Q: What does DFT-PBEsol give for O8 Ta3 Ti1 (P2/m, #10)?
A: The atomic volume is 11.4 Å³/atom.

Q: What does DFT-PBEsol give for ordered Ga$_{0.5}$In$_{0.5}$N (C2/m, #12)?
A: The atomic volume is 11.0 Å³/atom.

Q: What does MACE-MPA-0+D3(BJ) (machine-learned potential) give for K2 Nb1 O6 Ta1 (Fm-3m, #225)?
A: The atomic volume is 13.0 Å³/atom.

Q: What does MACE-MPA-0+D3(BJ) (machine-learned potential) give for GaAlO3 (Cm)?
A: The atomic volume is 10.1 Å³/atom.

Task: estimate the DFT (r2SCAN) result for tetragonal TlSe (I4/mcm).
Answer: atomic volume 29.4 Å³/atom
In the lab, it shows a volume of 28.02 Å³/atom (diffraction).

Task: estimate the SCAN result for Cd5 Hg1 S6 (Pm, #6).
Answer: atomic volume 25.3 Å³/atom

Q: What does SevenNet-0+D3(BJ) (machine-learned potential) give for YScNb2O8 (P2)?
A: The atomic volume is 12.3 Å³/atom.

Q: What does PBEsol+D3 give for Al2 Ga1 In3 N6 (Cm, #8)?
A: The atomic volume is 13.0 Å³/atom.

Q: What does rVV10 give for AlIn3Se4 (P1)?
A: The atomic volume is 27.4 Å³/atom.

Q: What does PET-OMat-S (machine-learned potential) give for Co1 Ge1 Ni1 Si1 (Pmc2$_{1}$, #26)?
A: The atomic volume is 12.7 Å³/atom.

Task: estimate the PBE+D3(BJ) result for zinc-blende ZnS (F-43m).
Answer: atomic volume 19.5 Å³/atom
In the lab, it shows a volume of 19.78 Å³/atom (diffraction).

Task: estimate the EAM (force field) result for Ta2W3Mo (Cmm2).
Answer: atomic volume 16.5 Å³/atom

Q: What does DFT-PBE give for ordered K$_{2}$Se$_{0.25}$S$_{0.75}$ (Pm-3m, #221)?
A: The atomic volume is 35.7 Å³/atom.

Task: estimate the DFT (r2SCAN) result for Cr2 Hf1 N8 Ti5 (I4/mmm, #139) (remark: not the ground state).
Answer: atomic volume 9.7 Å³/atom

Q: What does PET-OMAD-S (machine-learned potential) give for Ag2 Cd1 Li1 (Fm-3m, #225)?
A: The atomic volume is 16.9 Å³/atom.

Task: estimate the MACE-MPA-0+D3(BJ) (machine-learned potential) result for Mo3 S1 Se3 Te2 (Cm, #8).
Answer: atomic volume 21.5 Å³/atom

Q: What does DFT-PBE give for SnGe4Si (P3m1)?
A: The atomic volume is 25.4 Å³/atom.

Q: What does PET-MAD-S 1.6+D3(BJ) (machine-learned potential) give for cubic perovskite cesium cadmium fluoride?
A: The atomic volume is 17.7 Å³/atom.

Task: estimate the DFT-PBEsol result for InBi (P4/nmm).
Answer: atomic volume 29.2 Å³/atom
In experiments on it, the volume is 29.88 Å³/atom (diffraction).

Task: estimate the optB88-vdW result for CdSnO$_{3}$ (cadmium metastannate) (C2/m, #12).
Answer: atomic volume 14.2 Å³/atom

Q: What does DFT-PBEsol give for cubic perovskite KBiO3 (Pm-3m)?
A: The atomic volume is 14.8 Å³/atom.

Task: estimate the PBE+D3(BJ) result for Al2 As2 Ga1 P1 (I-4m2, #119).
Answer: atomic volume 22.0 Å³/atom

Task: estimate the DFT-PBEsol result for Ru3 Sb1 (Pm-3m, #221).
Answer: atomic volume 14.9 Å³/atom

Q: What does DFT (LDA) give for A15 Nb$_{3}$Ga?
A: The atomic volume is 16.4 Å³/atom.
In the lab, Nb3Ga (Pm-3n) shows a volume of 17.21 Å³/atom (diffraction).

Q: What does PBE+D3(BJ) give for Mg1 O6 Sn5 (Cm, #8)?
A: The atomic volume is 17.3 Å³/atom.

Q: What does DFT-PBEsol give for spinel magnesium gallate?
A: The atomic volume is 10.5 Å³/atom.

Q: What does GFN1-xTB (tight binding) give for SnSi2Ge3 (I-4m2)?
A: The atomic volume is 24.5 Å³/atom.

Q: What does PET-MAD-S 1.6+D3(BJ) (machine-learned potential) give for S2 Se1 Zn3 (Imm2, #44)?
A: The atomic volume is 20.3 Å³/atom.

Q: What does MACE-MPA-0 (machine-learned potential) give for SnIrO4 (I41md)?
A: The atomic volume is 11.9 Å³/atom.

Task: estimate the PBE+D3(BJ) result for Al2 Ga1 In3 S2 Se4 (Cm, #8).
Answer: atomic volume 25.7 Å³/atom

Q: What does DFT (LDA) give for Al1 Ga1 In2 O6 (Cm, #8)?
A: The atomic volume is 11.0 Å³/atom.

Task: estimate the GFN1-xTB (tight binding) result for ordered Si$_{0.75}$Ge$_{0.25}$C (P-43m, #215).
Answer: atomic volume 11.5 Å³/atom